HgPrCsTe<sub>3</sub> in Cmcm
functional: r2SCAN+rVV10
shear modulus: 13 GPa
E: 32 GPa

As<sub>2</sub>TeSe<sub>2</sub> in P2<sub>1</sub>/c
functional: r2SCAN+rVV10
shear modulus: 14 GPa
E: 34 GPa

FeSi3 in P21/m
functional: r2SCAN
shear modulus: 106 GPa
E: 260 GPa

kagome SnFe
functional: r2SCAN
shear modulus: 52 GPa
E: 133 GPa

Ti<sub>2</sub>CS MAX phase
functional: r2SCAN
shear modulus: 141 GPa
E: 339 GPa
measured: shear modulus 125 GPa (hexagonal 211 MAX phase, ceramic, 300 K, ultrasonic echo-pulse), Young's modulus 290 GPa (211 MAX phase)

MnCu<sub>4</sub>Se<sub>4</sub> in I-42m
functional: r2SCAN+rVV10
shear modulus: 26 GPa
E: 70 GPa

V<sub>3</sub>Ti<sub>2</sub>C<sub>4</sub> in C2/m
functional: LDA
shear modulus: 168 GPa
E: 413 GPa

FeMnLiO<sub>4</sub> in Imma
functional: r2SCAN+U
shear modulus: 73 GPa
E: 186 GPa